At the r²SCAN+D3(BJ) level, Mo₂SSe₃ [Imm2] ((010) in-plane biaxial strain of +2%) shows a lattice constant a of 3.335 Å, a lattice constant b of 25.50 Å, a lattice constant c of 5.776 Å, a density of 6.233 g/cm³, a mean distance to the nearest neighbour of 2.497 Å and a shortest distance from S to its first shell of neighbours of 2.417 Å.
According to DFT-LDA, GeSc₂SeTe₃ [Imm2] (under uniaxial strain of +1.5% in the [010] direction) has a lattice constant a of 5.642 Å, a lattice constant b of 5.821 Å, a lattice constant c of 11.08 Å, a density of 5.698 g/cm³, a mean distance to the nearest neighbour of 2.729 Å and a shortest distance from Ge to its first shell of neighbours of 2.581 Å.
At the DFT (PBE) level, Ru₄Mn [R3̄m] (under 4.5 GPa) shows a lattice constant a of 2.662 Å, a lattice constant c of 32.24 Å, a density of 11.57 g/cm³, a mean distance to the nearest neighbour of 2.603 Å and a mean distance from the Ru site to its 12 nearest neighbours of 2.661 Å.
At the DFT (PBEsol) level, sinoite (Si₂N₂O) ((010) in-plane biaxial strain of -3%) shows a lattice constant a of 8.653 Å, a lattice constant b of 5.586 Å, a lattice constant c of 4.719 Å, a density of 2.917 g/cm³, a mean distance to the nearest neighbour of 1.655 Å and a shortest distance from Si to its first shell of neighbours of 1.621 Å. As measured, Si2N2O (Cmc21) has a = 8.872, b = 5.492, c = 4.849 Å (diffraction, on the paper's own axes). As measured, unstrained Si2N2O (orthorhombic, Cmc21) has a density of 2.81 g/cm³ (theoretical density).
According to DFT (PBE), SiO₂ [P6₃22] has a lattice constant a of 5.113 Å, a lattice constant c of 8.629 Å, a density of 2.042 g/cm³ and a mean distance to the nearest neighbour of 1.620 Å. Experimentally, it has a = 5.01 Å (β-tridymite (intermediate)). Experimentally, SiO2 (hexagonal) has a density of 2650 kg/m³ (298 K).
At the DFT (PBE) level, In₂AsSb [R3̄m] shows a lattice constant a of 4.123 Å, a lattice constant c of 21.51 Å, a density of 6.707 g/cm³ and a mean distance to the nearest neighbour of 2.927 Å.
According to DFT (PBE), Fe₅Co₂PdNi₂ [P4/mmm] has a lattice constant a of 2.975 Å, a lattice constant c of 13.55 Å, a density of 8.594 g/cm³, a mean distance to the nearest neighbour of 2.479 Å, a shortest distance from Ni to its first shell of neighbours of 2.462 Å and a longest distance from Ni to its first shell of neighbours of 2.629 Å.
At the DFT (PBE) level, Ta₃VO₈ [P2/m] ((001) in-plane biaxial strain of +2%) shows a lattice constant a of 4.931 Å, a lattice constant b of 3.060 Å, a lattice constant c of 9.472 Å, a density of 8.387 g/cm³, a mean distance to the nearest neighbour of 1.996 Å and a shortest distance from Ta to its first shell of neighbours of 1.907 Å.
According to DFT (PBEsol), TaNbO5 [Pmc21] has a lattice constant a of 3.558 Å, a lattice constant b of 11.98 Å, a lattice constant c of 5.680 Å, a density of 4.853 g/cm³ and a mean distance to the nearest neighbour of 1.855 Å.
At the DFT (PBE) level, ZrTaSiGe [Pmm2] (under 16 GPa) shows a lattice constant a of 3.679 Å, a lattice constant b of 7.519 Å, a lattice constant c of 4.593 Å, a density of 9.747 g/cm³, a mean distance to the nearest neighbour of 2.612 Å and a shortest distance from Si to its first shell of neighbours of 2.586 Å.
At the DFT (PBEsol) level, GaAlSb₂ [R3m] (under uniaxial strain of -3% in the [112̄0] direction) shows a lattice constant a of 4.342 Å, a lattice constant c of 21.39 Å, a density of 4.955 g/cm³, a mean distance to the nearest neighbour of 2.636 Å, a shortest distance from Al to its first shell of neighbours of 2.640 Å and a longest distance from Al to its first shell of neighbours of 2.670 Å.
According to DFT (PBE), CaCo₉Zn₂ [R3̄m] has a lattice constant a of 4.854 Å and a lattice constant c of 23.11 Å.
At the DFT (PBEsol) level, Cu₂NiAl [Fm3̄m] shows a lattice constant a of 5.718 Å, a density of 7.558 g/cm³ and a mean distance to the nearest neighbour of 2.476 Å.
At the PBE+D3(BJ) level, WNbS4 [P-6m2] (-1% biaxial strain in the (0001) plane) shows a lattice constant a of 3.192 Å, a lattice constant c of 12.01 Å, a density of 6.343 g/cm³, a mean distance to the nearest neighbour of 2.428 Å, a shortest distance from Nb to its first shell of neighbours of 2.442 Å and a longest distance from Nb to its first shell of neighbours of 2.442 Å.
According to DFT (PBEsol), NaLaZr₂O₆ [Imm2] (under uniaxial strain of +2% in the [010] direction) has a lattice constant a of 5.771 Å, a lattice constant b of 8.220 Å, a lattice constant c of 5.698 Å, a density of 5.410 g/cm³, a mean distance to the nearest neighbour of 2.145 Å and a shortest distance from Zr to its first shell of neighbours of 2.069 Å.
At the DFT (PBE) level, Ge-III (under uniaxial strain of +1.5% in the [110] direction) shows a lattice constant a of 6.048 Å, a lattice constant c of 7.144 Å, a density of 5.540 g/cm³, a mean distance to the nearest neighbour of 2.526 Å, a shortest distance from Ge to its first shell of neighbours of 2.524 Å and a longest distance from Ge to its first shell of neighbours of 2.557 Å. As measured, Ge (γ, tP12, P43212) has a density of 5880 kg/m³ (metastable, decompressed from high pressure). As measured, unstrained Ge (st12, P43212) has a = 5.93, c = 6.98 Å.